Simulation summary

Compound	Symmetry	Case	Functional	Remark	Result	measured
Ca2AgSn intermetallic	#123	-	HSE	-	mean density of states in a window of roughly ±0.2 eV centred on E_F 0.367 states/eV per atom	-
AlAsLaP	#160	on the lattice of TlAlPAs	r²SCAN	-	calculated E_g^dir 1.560 eV	-
Mg2PtO4 (magnesium platinum oxide)	#65	-	r²SCAN	-	calculated E_gap 2.26 eV	-
CoSi	Immm	+3.38% shear strain between [010] and [001]	vdW-DF3-opt1	-	calculated E_gap 0.00 eV	-
TiNi2Al9 intermetallic	#2	-	GGA-PBEsol	-	bulk modulus B 109 GPa	-
ScHfCuZn intermetallic	#99	-	GGA-PBEsol	-	bulk modulus B 107 GPa	-
K2ZrH6	P-62m	-	DD-r2SCANH	-	calculated E_gap 5.84 eV	-
InGaAl2Sb4 (indium gallium aluminum antimonide)	#115	at 3 GPa	PET-OMAD-S+D3(BJ) (machine-learned potential)	-	lowest q = 0 optical phonon frequency ν_opt (minus sign if imaginary) 31.14 1/cm; lattice thermal conductivity at 300 K, averaged over x, y and z 6.770 W/m-K; lattice thermal conductivity perpendicular to the c axis at 300 K 7.790 W/m-K; c-axis lattice thermal conductivity at 300 K 4.729 W/m-K; direction-averaged lattice contribution to the thermal conductivity at 300 K with every element isotopically pure 6.817 W/m-K	-
In5AlN6 (indium aluminum nitride)	#157	-	AK13	-	calculated E_g^dir 1.019 eV	-
InGa4Sb5 (indium gallium antimonide)	#160	at 6 GPa	HSE	-	calculated E_gap 0.89 eV	-
CoRh3Se8 (cobalt rhodium selenide)	#166	-	HSE	-	mean density of states in a window of roughly ±0.4 eV centred on E_F 0.441 states/eV per atom	-
SrCoIn2 intermetallic	#63	-	GGA-PBEsol	-	enthalpy of formation -0.18 eV/atom	-
HfNb2CN2	I4mm	-	GGA-PBEsol	-	bulk modulus B 297 GPa	-
Nb6RhPt intermetallic	#200	-	LAK	-	V/N 17.8 Å³/atom	-
BeCdSi2P4	I-4	-	LDA	-	harmonic mean of the directional hole effective masses 0.301 m₀	-
h-boron nitride	#194	-0.75% uniaxial strain along [1-100]	r2SCAN+rVV10	without LO-TO splitting	maximum zone-center phonon frequency (no LO-TO splitting) 1393 1/cm	unstrained BN (hexagonal, AA' stacking, P63/mmc): highest zone-centre phonon = 1366 cm⁻¹ (Raman spectroscopy)
CsRbTe2 (cesium rubidium telluride)	#26	-1% biaxial strain in the (001) plane	GGA-PBEsol	-	V/N 40.0 Å³/atom	-
SrGaAlTe4	P4/nbm	-	GGA-PBEsol	without LO-TO splitting	maximum zone-center phonon frequency (no LO-TO splitting) 330 1/cm	-
LiO4RbTe	#82	-	GGA-PBEsol	-	m_e* 0.69 m₀	-
SnZrCl6 (tin zirconium chloride)	#148	-0.8% uniaxial strain along [0001]	PET-MAD-S 1.6 (machine-learned potential)	-	strain energy 0.123 meV/atom; applied uniaxial stress (σ > 0 for tension) -0.178 GPa	-
InGa3Al3As7 (indium gallium aluminum arsenide)	#160	-	r²SCAN	-	calculated E_g^dir 0.707 eV	-
CuKLi4O2Se	#123	-	MACE-MPA-0 (machine-learned potential)	-	bulk modulus B 43 GPa	-
AgCdCuSSe3Sn	#1	-	PET-OMat-S (machine-learned potential)	-	transverse sound velocity v_t of the polycrystalline aggregate 1.782 km/s; Debye temperature from elastic constants 201.0 K	-
Rb2CaMgF6 (rubidium calcium magnesium fluoride)	#225	-	r²SCAN	-	lowest q = 0 optical phonon frequency ν_opt (minus sign if imaginary) 86.05 1/cm	-
YHBrI	P63mc	at 3 GPa	DD-PBE0	-	calculated E_gap 4.25 eV	-
TiAl3-type Pd3In	I4/mmm	+2.25% uniaxial strain along [110]	r²SCAN	-	V/N 16.1 Å³/atom	-
YTaN2 (yttrium tantalum nitride)	#194	-	GGA-PBEsol	-	C33 521.2 GPa; C44 182.9 GPa; polycrystalline Poisson's ratio ν (Hill average) 0.228; polycrystalline longitudinal sound velocity 6.902 km/s; transverse sound velocity v_t of the polycrystalline aggregate 4.095 km/s; Debye temperature from elastic constants 592.7 K	-
PbSi3 (lead silicide)	#12	-	r²SCAN	-	calculated E_gap 0.00 eV	-
Hf2S4Se2Ti	#8	-	r2SCAN+D3(BJ)	-	lowest q = 0 optical phonon frequency ν_opt (minus sign if imaginary) 58.36 1/cm	-
YAuZn2Ge (yttrium gold zinc germanide)	#107	-	HSE	doubtful: it includes the strain energy of another functional's geometry	enthalpy of formation -0.60 eV/atom	-
CdTe (cadmium telluride)	#8	-	PET-OMat-S (machine-learned potential)	-	V/N 36.4 Å³/atom	CdTe (F-43m): volume = 34.01 Å³/atom (diffraction)
Pt2Pd	Fmmm	-	optB88-vdW	-	V/N 15.6 Å³/atom	-